First-principles data

Crystal, Space group, Case, expt., Functional, Result
HfN₅Ti₅, C2/m, (101)-oriented surface, -, r²SCAN, WF 2.81 eV
ordered Ga₀.₇₅Al₀.₂₅N, Cmc2₁, -, "Ga0.75Al0.25N (alloy): optical gap 4.2 eV (film, nanostructure, 10 K, approximate absorption edge, waveguide layer in GaN quantum dot heterostructure, photoluminescence excitation)", HSE, calculated band-gap energy 3.77 eV
B1 zirconium(IV) carbide, -, -, "density 6.73 g/cm³ (cubic, 293 K), cohesive energy 7.93 eV per atom (NaCl type)", r2SCAN+rVV10, mass density 6.59 g/cm3; formation energy ΔEcp relative to the most competing phases -70 meV per atom; cohesive energy 7.88 eV per atom; D(EF) 0.13 per eV per atom
ordered GeSe₀.₅S₀.₅, R3m, -, "GeSe0.5S0.5 (alloy, Pnma): band gap 1.38 eV (polarised absorption and photoreflectance)", HSE, calculated band-gap energy 0.66 eV
CaMg4Te5, R-3m, -, -, HSE, calculated direct gap Eg^dir 2.04 eV; calculated band gap with SOC 1.10 eV
CuLaSe₂, P2₁/c, -, -, r²SCAN, calculated direct gap Eg^dir 1.20 eV
InPtSn, F4̄3m, -, -, r²SCAN, total magnetic moment per atom 0.00 μB/atom
CdAl2SeS3, Pnma, -, -, r2SCAN+D3, clamped-ion dielectric constant ε∞ for polaron modeling 4.82; zero-frequency permittivity ε(0) used in polaron modelling 7.8; mean longitudinal optical phonon energy ħω_LO 31 meV